Calculated properties

Task: estimate the HSE06 result for RaCaScPO6 in F-43m.
Answer: mean electron mass 1.16 m_e

Q: What does LDA give for MgCdGe$_2$As$_4$ in P1, #1 (remark: doubtful: it includes the strain energy of another functional's geometry)?
A: The energy of formation is -0.1 eV/atom.

Task: estimate the r2SCAN result for Ag$_3$Pd$_2$Sn in C2, #5 (under 2.5 GPa pressure).
Answer: density of states within about 0.2 eV of the Fermi level 0.318 states/eV per atom

Task: estimate the evGW@r²SCAN result for Bi$_4$Te$_4$SeS in P2/m, #10 (-0.75% uniaxial deformation along [010]).
Answer: calculated smallest direct gap 0.735 eV

Q: What does PBEsol give for Sc$_4$Pt$_2$PdNi in R-3m, #166 (under 12 GPa pressure)?
A: The density of states within about 0.2 eV of the Fermi level is 0.664 states/eV per atom.

Task: estimate the PBEsol+DMFT result for Mn$_5$Ir in P4/mmm, #123.
Answer: largest lasting moment of a d shell in the paramagnet 2.312 μB and largest instantaneous moment of a d shell 2.874 μB

Q: What does PET-OMat-S (machine-learned potential) give for ZnGaNO in Pca2$_1$, #29 (+1.5% uniaxial deformation along [100])?
A: The volume is 12 Å³/atom.

Q: What does optB88-vdW give for Ni$_3$S in C2/m, #12 (under 10 GPa pressure)?
A: The density of states within about 0.2 eV of the Fermi level is 0.891 states/eV per atom.

Task: estimate the TM result for Co$_2$Ag$_2$Cu$_3$ in R3m, #160 (under 6 GPa pressure).
Answer: density of states within about 0.2 eV of the Fermi level 0.537 states/eV per atom, spin polarisation near the Fermi level -45.17 % and largest spin moment on one atom 1.761 μB

Q: What does OFR2 give for Ti3C2 in P-3m1?
A: The volume is 12 Å³/atom.

Task: estimate the HSE06 result for Na$_2$AlH$_5$ in P4/mmm, #123 (+2.4% isotropic strain within the (110) plane).
Answer: mean electron mass 0.44 m_e

Task: estimate the PBEsol result for PtPd2NiGe4 in Pm (+4.5% uniaxial strain along [001]).
Answer: density of states within about 0.2 eV of the Fermi level 0.328 states/eV per atom, energy relative to the unstrained cell 10.73 meV/atom and uniaxial stress, positive in tension 4.969 GPa

Task: estimate the r2SCAN result for InGaSSe in Pmn21.
Answer: lattice constant a 3.865 Å, lattice constant b 4.898 Å, lattice constant c 10.32 Å, density 5.024 g/cm³, mean distance to the nearest neighbour 2.442 Å and shortest distance from S to its first shell of neighbours 2.387 Å

Task: estimate the r2SCAN result for Ti3HfC4 in Cmmm (-3% biaxial strain in the (001) plane) (remark: doubtful).
Answer: energy relative to the unstrained cell 37.08 meV/atom

Q: What does r²SCAN+rVV10 give for zirconium trisulfide (ZrS$_3$) in P2$_1$/m, #11 (-0.75% uniaxial deformation along [001])?
A: The hole mass (harmonic mean over directions) is 0.721 m_e.
When unstrained ZrS3 (P21/m) is measured, the hole mass is 0.49 m_e (along a, nano-ARPES).

Task: estimate the rev-vdW-DF2 result for BSe in R-3m (at 4 GPa).
Answer: volume 15 Å³/atom

Task: estimate the HSE06 result for 27H-silicon carbide (+0.5% uniaxial deformation along [11-20]).
Answer: calculated smallest direct gap 4.065 eV, energy relative to the unstrained cell 0.395 meV/atom and uniaxial stress, positive in tension 2.454 GPa
Measurements on unstrained SiC (cubic, F-43m) find a smallest direct gap of 6.0 eV (300 K).

Task: estimate the PET-OMat-S (machine-learned potential) result for ZrPt2Ni in I4/mmm.
Answer: lowest optical phonon at the zone centre (negative if imaginary) 100.7 cm⁻¹

Task: estimate the r2SCAN result for GdAgSe$_2$ in I4$_1$md, #109 (under 3 GPa pressure).
Answer: largest spin moment on one atom 6.752 μB

Task: estimate the PET-MAD-S 1.6 (machine-learned potential) result for Al$_7$As$_3$Sb$_4$ in R3, #146.
Answer: volume 27 Å³/atom

Q: What does PBEsol give for SrCaMgPAs in Cmc21 (+1.2% biaxial strain in the (100) plane)?
A: The mean electron mass is 0.33 m_e.

Q: What does LDA give for Ni$_2$Co$_5$Cu in Cmmm, #65 (remark: without LO-TO splitting)?
A: The top optical phonon is 316 cm-1.

Q: What does HSE06 give for Ca$_4$SnGeSe$_6$ in C2/m, #12?
A: The calculated smallest direct gap is 1.900 eV and the hole mass (harmonic mean over directions) is 0.344 m_e.

Task: estimate the PBEsol result for L12 TiCo$_3$ (+2.4% [111] uniaxial strain, lateral dimensions fixed) (remark: doubtful).
Answer: density of states within about 0.2 eV of the Fermi level 1.118 states/eV per atom, spin polarisation near the Fermi level -77.75 % and uniaxial stress, positive in tension 8.896 GPa

Q: What does r2SCAN give for Cu$_4$Zn$_2$SiGeS$_8$ in Amm2, #38?
A: The mean electron mass is 0.25 m_e.

Q: What does LDA give for NbW7 in P4/mmm (at 4 GPa)?
A: The density of states within about 0.2 eV of the Fermi level is 0.383 states/eV per atom.

Q: What does SCAN0 give for Hg2GeTe4 in I-42m?
A: The calculated smallest direct gap is 1.715 eV and the median energy of the optical transitions is 4.375 eV.
In the lab, Hg2GeTe4 (I-4) shows a band gap of 0.4 eV (polycrystal, Goldsmid-Sharp estimate from the measured Seebeck maximum).

Q: What does LDA give for carbon monoxide (CO) in F-43m, #216?
A: The volume is 10 Å³/atom.

Q: What does r²SCAN50 give for SbNO2Cl6 in Cmmm?
A: The calculated smallest direct gap is 5.211 eV.

Q: What does Stillinger-Weber (force field) give for Cd$_3$Zn$_3$Se$_5$Te in P3m1, #156?
A: The lowest optical phonon at the zone centre (negative if imaginary) is 30.76 cm⁻¹.

Q: What does PBEsol give for La$_3$BiSe$_2$ in P-3m1, #164 (+1.5% (0001) biaxial strain, out-of-plane dimension fixed)?
A: The density of states within about 0.2 eV of the Fermi level is 0.506 states/eV per atom, the energy relative to the unstrained cell is 5.926 meV/atom and the mean in-plane stress, positive in tension is 2.097 GPa.

Task: estimate the WC result for ScCoC in P42/mmc (spins ferromagnetic) (remark: doubtful).
Answer: net moment 0.1 μB/atom